Calculated properties

compound & symmetry & method & remark & result & lab value \\
\hline
fcc lanthanum metal & - & r²SCAN & metallic, and in good metals electrons carry most of the heat & bulk over shear modulus 2.11; longitudinal sound speed 2.44 km/s; transverse sound speed 1.32 km/s; mean sound speed 1.47 km/s; Debye temperature 131 K; minimum lattice thermal conductivity 0.25 W/(m K) & Debye temperature = 140 K (β, calorimetric); La (P63/mmc): longitudinal speed of sound = 2.69 km/s, transverse speed of sound = 1.51 km/s \\
BaGdCuSe3 & Cmcm, #63 & r²SCAN+rVV10 & - & distance to the next valence band of its spin 0.02 eV & - \\
TiV2Cr & P4/mmm, #123 & r²SCAN & - & states at the Fermi level per eV per atom of its element (Ti 3d) 1.16; states at the Fermi level per eV per atom of its element (V 3d) 1.16; states at the Fermi level per eV per atom of its element (Cr 3d) 0.59 & - \\
CaCo2AsN & Cmcm, #63 & r²SCAN & - & quadrupole coupling size (Co) 32.5 MHz; highest NQR line (Co) 6.97 MHz; field gradient Vzz (As) -0.85 ×10²¹ V/m²; field gradient's asymmetry (As) 0.86; quadrupole coupling size (As) 6.43 MHz; highest NQR line (As) 3.59 MHz & - \\
KTaV2O8 & Pnma, #62 & r²SCAN & - & quadrupole coupling size (Ta) 328 MHz; highest NQR line (Ta) 65.7 MHz & - \\
CsCu2AuS2 & C2/m, #12 & HSE06 & - & calculated least direct gap 2.86 eV; calculated band gap with spin-orbit coupling 2.23 eV; calculated least direct gap with spin-orbit coupling 2.74 eV & - \\
Tl2HCl3 & P-1, #2 & r²SCAN+rVV10 & - & distance to the next valence band 0.02 eV & - \\
Tutton salt Tl2Cu(SO4)2·6H2O & - & r²SCAN & - & energy above hull 0.0 meV/atom; cohesive energy 3.81 eV/atom; density 3.79 g/cm³; formation energy with spin-orbit coupling -1.158 eV/atom & - \\
BiInCl6 & C2, #5 & r²SCAN+rVV10 & - & quadrupole coupling size (In) 16.3 MHz; highest NQR line (In) 2.64 MHz & - \\
Nb3CSb & Cmcm, #63 & r²SCAN & - & unscreened plasma energy of free electrons 3.66 eV; least unscreened plasma energy over polarisations 3.03 eV; lowest plasmon 19.91 eV; sunlight absorbed by an opaque piece 42 %; daylight through a 10 nm film 22 %; width of hyperbolic range 0.00 eV & - \\
PaNH2 & Pmmn, #59 & r²SCAN & - & formation energy -1.05 eV per atom & - \\
Au5SiSb & P4/mmm & r²SCAN & - & nearest neighbours (Au–Si) 2.59 Å; nearest neighbours (Au–Au) 2.83 Å; nearest neighbours (Au–Sb) 3.01 Å & - \\
BaCuAgGe2 & I-4m2, #119 & r²SCAN & - & reflectance (450 nm) 45 %; reflectance (550 nm) 40 %; reflectance (633 nm) 44 %; reflectance (650 nm) 43 % & - \\
spinel CuTi2S4 & - & r²SCAN & - & states at the Fermi level per eV per atom of its element (Cu 3d) 0.071; states at the Fermi level per eV per atom of its element (Ti 3d) 1.29; states at the Fermi level per eV per atom of its element (S 3p) 0.090 & - \\
Y2AuAl8 & P4/mmm & r²SCAN & - & colour CIELAB (L*) 80; colour CIELAB (a*) -1; colour CIELAB (b*) -5; colour CIELAB (C*) 5 & - \\
YAg8In3 & P3m1, #156 & r²SCAN & - & nearest neighbours (Ag–Ag) 2.72 Å; nearest neighbours (Ag–In) 3.17 Å; nearest neighbours (Y–Ag) 3.23 Å & - \\